First-principles data

GGA-PBEsol predicts that Rb₆OTe₂ (space group No. 164) has a volume per atom of 36.1 Å³/atom.
GGA-PBEsol predicts that Sc2Ni2Sn (space group Immm) has a volume per atom of 16.7 Å³/atom. Experimentally, Sc2Ni2Sn (P4/mbm) has a volume of 17.00 Å³/atom (diffraction).
GGA-PBEsol predicts that Ca₄SbTe₂Cl (space group No. 139) has a volume per atom of 30.0 Å³/atom.
BEEF-vdW predicts that ordered In₀.₅Ga₀.₅P₀.₅Sb₀.₅ (space group No. 9) has a volume per atom of 28.3 Å³/atom.
r2SCAN meta-GGA gives B₄PAs₂Sb (space group No. 160) a volume per atom of 14.2 Å³/atom.
HSE06 hybrid DFT predicts that D03 Fe3Ga (space group Fm-3m) has a volume per atom of 12.9 Å³/atom. Measurements on Fe3Ga (Pm-3m) find a volume of 12.45 Å³/atom (diffraction).
vdW-DF3-opt1 gives C₂F₄ (space group No. 14) a volume per atom of 12.0 Å³/atom.
GGA-PBEsol gives ordered TiPtAuIn₀.₅Al₀.₅ (space group No. 115) a volume per atom of 16.3 Å³/atom.